r²SCAN gives NiAs<sub>2</sub> (nickel diarsenide) (Fm-3m) an electronic density of states near the Fermi level (within about 0.2 eV) of 0.283 states/eV per atom and an average Fermi velocity of 5.517 10⁵ m/s. PET-OMAD-S (machine-learned potential) gives In2AlN3 (P-3m1) a lowest zone-centre optic mode frequency (negative when imaginary) of 114.0 cm-1. GGA-PBEsol gives Mn<sub>2</sub>InB<sub>2</sub> (Cmmm) (+5.4% shear strain between [001] and [100]) an electronic density of states near the Fermi level (within about 0.2 eV) of 0.713 states/eV per atom, an energy relative to the unstrained structure of 11.85 meV atom⁻¹ and a shearing stress (τ) of 6.918 GPa. GGA-PBE gives MnCoNi<sub>6</sub> (P4/mmm) a volume per atom of 11.2 Å³/atom. GGA-PBEsol gives PtNi<sub>3</sub>Ge<sub>4</sub> (P4/mmm) an electronic density of states near the Fermi level (within about 0.2 eV) of 0.531 states/eV per atom. GGA-PBE predicts that RbF (rubidium fluoride) (P6<sub>3</sub>/mmc) (remark: without LO-TO splitting) has a top zone-centre optical mode of 168 cm-1. As measured, RbF (Fm-3m) has a highest zone-centre phonon of 156 cm⁻¹ (far-infrared reflection). GGA-PBE predicts that AlGaZnO<sub>4</sub> (R3m) (+1.5% uniaxial strain along [11-20]) has a volume per atom of 10.7 Å³/atom. GGA-PBE predicts that MnFePtPd (P4mm) (remark: not the ground state) has a total magnetic moment per atom of 1.03 μ_B/atom. MACE-MPA-0 (machine-learned potential) predicts that K<sub>3</sub>Br<sub>2</sub>I (I4/mmm) has an isotropic shear modulus μ (Hill approximation) of 6.09 GPa, a VRH Young's modulus of 15.63 GPa, an elastic stiffness coefficient c<sub>11</sub> of 19.58 GPa, an elastic stiffness coefficient c<sub>12</sub> of 11.16 GPa, an elastic stiffness coefficient c<sub>13</sub> of 5.12 GPa and an elastic stiffness coefficient c<sub>33</sub> of 26.39 GPa. optB88-vdW gives Ga4N3P (P-43m) a volume per atom of 13.7 Å³/atom. PET-OMAD-S+D3(BJ) (machine-learned potential) gives Ga<sub>3</sub>P<sub>2</sub>Sb (P3m1) an E<sub>f</sub> of -0.21 eV per atom. PET-OMAD-S (machine-learned potential) gives CdBe<sub>3</sub>Se<sub>2</sub>Te<sub>2</sub> (Pm) (remark: without LO-TO splitting) a top zone-centre optical mode of 524 cm-1. RPBE gives CoAu<sub>2</sub>Cu (C2/m) a lowest zone-centre optic mode frequency (negative when imaginary) of 85.49 cm-1. GGA-PBE predicts that CoIrSi<sub>4</sub> (P4/mmm) has an E<sub>f</sub> of -0.47 eV per atom. PBE+U predicts that FeCo<sub>3</sub>Cu<sub>3</sub>O<sub>8</sub> (R-3m) has an E<sub>f</sub> of -1.10 eV per atom. PBE+U predicts that PbFePO<sub>5</sub> (C2/m) has a largest atomic spin magnetic moment of 4.260 Bohr magnetons. GGA-PBEsol gives SiPb (P63/mmc) (remark: doubtful) an average Fermi velocity of 8.731 10⁵ m/s. PET-MAD-S 1.6 (machine-learned potential) predicts that SnSi<sub>5</sub>C<sub>6</sub> (Pm) has a bulk elastic modulus of 196 GPa. HSE06@PBE predicts that a 2D form of SnBiSbTe<sub>4</sub> has a calculated lowest direct bandgap of 1.022 eV. PBE+D3 predicts that Ca<sub>3</sub>PbF<sub>8</sub> (Cmmm) (remark: doubtful: it includes the strain energy of another functional's geometry) has an E<sub>f</sub> of -3.57 eV per atom. LDA gives fcc copper an electronic density of states near the Fermi level (within about 0.2 eV) of 0.288 states/eV per atom and an average Fermi velocity of 11.19 10⁵ m/s. LDA predicts that VCr<sub>2</sub>N<sub>3</sub> (P-6m2) has an electronic density of states near the Fermi level (within about 0.2 eV) of 0.619 states/eV per atom. SevenNet-0 (machine-learned potential) gives Pb2TiSnO6 (Pmm2) (remark: without LO-TO splitting) a top zone-centre optical mode of 682 cm-1. GGA-PBEsol predicts that VPtSi (F-43m) (on the lattice of VCoSi) has an electronic density of states near the Fermi level (within about 0.2 eV) of 0.836 states/eV per atom, an average Fermi velocity of 2.525 10⁵ m/s, a spin polarization around the Fermi energy of 14.49 %, an isotropic shear modulus μ (Hill approximation) of 50.68 GPa, a VRH Young's modulus of 146.2 GPa and an elastic stiffness coefficient c<sub>11</sub> of 473.6 GPa.